{"compound": "MgVMo3N6(11-24)", "space_group": "P6322", "method": "PBEsol", "work function [eV]": 4.0}
{"compound": "Ag2AlO(BO3)", "space_group": "P-3", "method": "r2SCAN", "density [g/cm³]": 5.88, "energy above competing phases [meV/atom]": 74, "cohesive energy [eV/atom]": 5.22}
{"compound": "Tm4OsTe", "space_group": "Pnma", "method": "r2SCAN", "density [g/cm³]": 10.85, "energy above competing phases [meV/atom]": -1, "states at Fermi level [per eV per atom]": 0.70}
{"compound": "Sc3MgFeCo", "space_group": "R3m", "method": "r2SCAN", "energy of formation [eV/atom]": 0.0}
{"compound": "AgBr", "space_group": "F-43m", "method": "r2SCAN", "volume [Å³/atom]": 30, "measured": "AgBr (Fm-3m): volume = 24.07 Å³/atom (diffraction)"}
{"compound": "ScTiRuO6", "space_group": "P312", "method": "r2SCAN+U", "largest atomic moment [μB]": 1.53, "magnetisation [T]": 0.00, "lead of parallel spins over the best other order [meV per magnetic atom]": -36}
{"compound": "V8WGe(001)", "space_group": "P2/m", "method": "r2SCAN", "surface energy [J/m2]": 2.5}
{"compound": "Fe2Nb4O13", "space_group": "C2/m", "method": "r2SCAN", "computed band gap [eV]": 1.9}
{"compound": "Cu2Mo2S5", "space_group": "P21", "method": "r2SCAN+rVV10", "density [g/cm³]": 4.94, "energy above competing phases [meV/atom]": 36, "cohesive energy [eV/atom]": 4.66}
{"compound": "CoRhS3", "space_group": "R-3", "method": "r2SCAN", "density [g/cm³]": 5.65, "energy above competing phases [meV/atom]": 27, "cohesive energy [eV/atom]": 4.33}
{"compound": "Rb2AgNbS4", "space_group": "Fddd", "method": "HSEsol", "energy of formation [eV/atom]": -1.1}
{"compound": "Sc2V3Sb4", "space_group": "P63/mmc", "method": "r2SCAN+rVV10", "volume [Å³/atom]": 22}
{"compound": "PbMnGeO4(100)", "space_group": "Pnma", "method": "r2SCAN+U+rVV10", "ionization energy [eV]": 4.4}
{"compound": "Ca3IrO5", "space_group": "Pmma", "method": "r2SCAN+rVV10", "net moment [μB/atom]": 0.0}
{"compound": "Mg2ZnO3", "space_group": "Immm", "method": "AFQMC on cohesion (with the RPA's size correction)", "cohesive energy by AFQMC [eV per atom]": 4.69, "share of the cohesive energy that comes from correlation [%]": 33}
{"compound": "La2VO5", "space_group": "P212121", "method": "r2SCAN+U", "remark": "the magnetic order is undecided", "net moment [μB/atom]": 0.1}
{"compound": "NiPdP", "space_group": "P-62m", "method": "r2SCAN", "computed band gap [eV]": 0.0}
{"compound": "Ti2Cr2GaC3(10-10)", "space_group": "P63/mmc", "method": "r2SCAN", "work function [eV]": 4.2}
{"compound": "Mn3O2Se", "space_group": "C2/c", "method": "r2SCAN", "net moment [μB/atom]": 0.0}
{"compound": "Zn5Fe5GaGeS16(010)", "space_group": "P1", "method": "r2SCAN", "remark": "may be polar", "surface energy [J/m2]": 0.3}
{"compound": "AsTeBr", "space_group": "F-43m", "system": "(211) surface", "method": "r2SCAN+rVV10", "remark": "may be polar", "surface energy [J/m2]": 0.3}
{"compound": "AgSbTe", "space_group": "P3m1", "method": "r2SCAN+rVV10", "energy of formation [eV/atom]": 0.0}
{"compound": "PdHg4", "space_group": "Im-3m", "method": "r2SCAN+rVV10", "shear modulus [GPa]": 30.6, "Young's modulus [GPa]": 80.2}
{"compound": "BaAcGe3", "space_group": "I-42d", "method": "r2SCAN", "bulk modulus [GPa]": 48}